Calculated properties

Ta₂Cr (I4/mmm), uniaxial [110] strain of +1% / r2SCAN / lattice constant a 3.126 Å / c-axis lattice parameter 9.725 Å / calculated density 14.47 g/cm³ / mean nearest-neighbour distance 2.655 Å / smallest first-neighbour distance of tantalum 2.655 Å / maximum first-shell Ta–neighbour separation r_max 3.362 Å
Nb₃Si₅C₈ (P3m1), at 3 gigapascals / r2SCAN / lattice constant a 3.167 Å / c-axis lattice parameter 21.50 Å / calculated density 4.581 g/cm³ / mean nearest-neighbour distance 1.928 Å / smallest first-neighbour distance of silicon 1.869 Å / maximum first-shell Si–neighbour separation r_max 1.943 Å
Ni₈Al₂P (Immm), uniaxial [100] strain of -1.2% / r2SCAN / lattice constant a 3.952 Å / b-axis lattice constant 5.096 Å / c-axis lattice parameter 12.16 Å / calculated density 7.521 g/cm³ / mean nearest-neighbour distance 2.275 Å / smallest first-neighbour distance of phosphorus 2.126 Å
TaW5 (C2/m) / r2SCAN / lattice constant a 10.09 Å / b-axis lattice constant 3.186 Å / c-axis lattice parameter 6.374 Å / calculated density 18.81 g/cm³ / mean nearest-neighbour distance 2.743 Å / conventional unit-cell parameter β 108.5 deg
Ag₂InF₅ (Cmcm), (010)-plane biaxial strain: +1% / r2SCAN / lattice constant a 4.274 Å / b-axis lattice constant 12.48 Å / c-axis lattice parameter 10.48 Å / calculated density 5.059 g/cm³ / mean nearest-neighbour distance 2.134 Å / smallest first-neighbour distance of fluorine 2.042 Å
ordered Si₀.₅Ge₀.₂₅Sn₀.₂₅ (Pmm2), (001)-plane biaxial strain: +4.5% / r2SCAN / lattice constant a 4.242 Å / b-axis lattice constant 4.265 Å / c-axis lattice parameter 5.594 Å / calculated density 4.061 g/cm³ / mean nearest-neighbour distance 2.503 Å / smallest first-neighbour distance of germanium 2.490 Å
SnPtS₂Te₂ (Imm2), uniaxial [010] strain of +2% / r2SCAN / lattice constant a 7.642 Å / b-axis lattice constant 7.999 Å / c-axis lattice parameter 10.57 Å / calculated density 6.506 g/cm³ / mean nearest-neighbour distance 2.559 Å / smallest first-neighbour distance of tin 2.596 Å
Pt₈Cu₃AgGa₄ (Immm), at 2.5 gigapascals / r2SCAN / lattice constant a 5.675 Å / b-axis lattice constant 7.019 Å / c-axis lattice parameter 11.36 Å / calculated density 15.70 g/cm³ / mean nearest-neighbour distance 2.632 Å / smallest first-neighbour distance of copper 2.606 Å
ScVTa₂O₈ (P2), (001)-plane biaxial strain: +1.5% / r2SCAN / lattice constant a 4.794 Å / b-axis lattice constant 5.747 Å / c-axis lattice parameter 5.026 Å / calculated density 7.025 g/cm³ / mean nearest-neighbour distance 1.959 Å / smallest first-neighbour distance of oxygen 1.898 Å
rocksaline MgMoN₂, (0001)-plane biaxial strain: +1.5% / PBEsol / lattice constant a 2.942 Å / c-axis lattice parameter 10.45 Å / calculated density 6.283 g/cm³ / mean nearest-neighbour distance 2.133 Å / smallest first-neighbour distance of molybdenum 2.124 Å / maximum first-shell Mo–neighbour separation r_max 2.124 Å; vs observed: unstrained MgMoN2 (P63/mmc): a = 2.911, c = 10.55 Å (298 K, diffraction)
discandium carbide (P3̄m1) / r2SCAN / lattice constant a 3.329 Å / c-axis lattice parameter 5.664 Å / calculated density 3.113 g/cm³ / mean nearest-neighbour distance 2.284 Å
Zr₄HfCrN₆ (C2/m) / r2SCAN / lattice constant a 12.42 Å / b-axis lattice constant 3.237 Å / c-axis lattice parameter 8.130 Å / calculated density 7.277 g/cm³ / mean nearest-neighbour distance 2.073 Å / conventional unit-cell parameter β 108.4 deg